DFT results

Calculations on Pt4Se3S (P-1) with B3PW91 yield a theoretical band-gap energy of 1.32 eV. Calculations on BaAuIn2Ge (I4mm) with HSE06 yield a theoretical band-gap energy of 0.00 eV. When bulk LaZnPO (P4/nmm) is measured, the band gap is 1.5 eV (approximate). Calculations on the (101) surface of LaZnPO (P4/nmm) (7.3 Å film) with PBEsol yield a theoretical band-gap energy of 1.08 eV. With HSE06, we obtain for BeCdZnTe3 (P3m1) a theoretical band-gap energy of 2.06 eV. With PBEsol, we obtain for the (100) face of Ti2VPd8 (C2/m) (13.1-Å-thick slab) a theoretical band-gap energy of 0.00 eV. With HISS, we obtain for the (100) surface of HfNi8 (I4/mmm) (7.6 Å film) a theoretical band-gap energy of 0.00 eV. With PBEsol+DMFT, we obtain for the (0001) face of MgMn2F6 (R-3) (20.3-Å-thick slab) (remark: doubtful: the cell's symmetry or starting geometry may have kept it from a lower structure) a theoretical band-gap energy of 6.63 eV. Calculations on the (001) surface of Li3Ba2NbN4 (C2/c) (4.8 Å film) with r²SCAN yield a theoretical band-gap energy of 1.58 eV. With MS1, we obtain for the (100) face of SrScP (P4/nmm) (16.6-Å-thick slab) a theoretical band-gap energy of 0.00 eV. With HSE06, we obtain for MgHgZn2Te3Se (P1) a theoretical band-gap energy of 1.66 eV. With WC, we obtain for the (010) face of Au3Cu2In (Cmmm) (12.9-Å-thick slab) a theoretical band-gap energy of 0.00 eV. Calculations on Co2AuSn4 (R-3m) with r²SCAN yield a theoretical band-gap energy of 0.00 eV. With HSE06, we obtain for the (101) face of SrLa3Zn2 (P4/mmm) (10.9-Å-thick slab) a theoretical band-gap energy of 0.00 eV. Experimentally, SrZnO2 (Pnma) has a band gap of 3.95 eV (nanostructure, optical absorption edge). Calculations on the (11-20) face of SrZnO2 (R-3m) (7.6-Å-thick slab) with vdW-DF-cx yield a theoretical band-gap energy of 2.13 eV. Calculations on the (10-10) face of InTeS2 (R-3m) (6.5-Å-thick slab) with optB86b-vdW yield a theoretical band-gap energy of 0.00 eV. Calculations on the (10-10) face of ZrPtSi (P63mc) (10.9-Å-thick slab) with HSE12s yield a theoretical band-gap energy of 0.00 eV. In experiments on bulk LiC6 (P6/mmm), the band gap is 0 eV (a metal, no gap). With r²SCAN, we obtain for the (10-10) surface of LiC6 (P6/mmm) (11.2 Å film) a theoretical band-gap energy of 0.00 eV. Calculations on Cu2Mo2O7 (P-1) with HSE06 yield a theoretical band-gap energy of 1.31 eV. Calculations on BiSbOS2 (Cmc21) with HSE06 yield a theoretical band-gap energy of 1.52 eV. With HISS, we obtain for the (100) face of BaCoTe2O8 (C2/m) (12.7-Å-thick slab) a theoretical band-gap energy of 2.79 eV. Calculations on the (11-20) face of CaCu2As2 (P-3m1) (4.0-Å-thick slab) with HSE06 yield a theoretical band-gap energy of 0.00 eV. With PBEsol, we obtain for Cs2Pt2NiSe4 (Fmmm) a theoretical band-gap energy of 0.71 eV. With HSE06, we obtain for a (0001)-cut slab of Cu3Si (thickness t ≈ 8 Å) a theoretical band-gap energy of 0.00 eV. With N12, we obtain for NbMo2S5Se (Cm) a theoretical band-gap energy of 0.00 eV. Calculations on the (101) face of Ti3Cu2Ga (P4/mmm) (10.8-Å-thick slab) with HSE12s yield a theoretical band-gap energy of 0.00 eV. Calculations on LaTiNi2Ge2 (P-3m1) with PBEsol yield a theoretical band-gap energy of 0.00 eV. With HISS, we obtain for Mg3Y3CuZn2 (P-62m) a theoretical band-gap energy of 0.00 eV. Calculations on YNbN2O (Pmc21) with HSE12+SOC yield a theoretical band-gap energy of 3.65 eV. With r²SCAN, we obtain for Ba4AgGe (C2/c) a theoretical band-gap energy of 0.00 eV. With BEEF-vdW, we obtain for BaNiGe (P4/nmm) a theoretical band-gap energy of 0.00 eV. Calculations on K2PdCdHgCl8 (Cm) with evGW0@r²SCAN yield a theoretical band-gap energy of 4.65 eV. Experimentally, CuGaS2 (phase not stated) has a band gap of 2.5 eV (single crystal, approximate). With HSE06, we obtain for CuGaS2 (C2/m) a theoretical band-gap energy of 1.51 eV.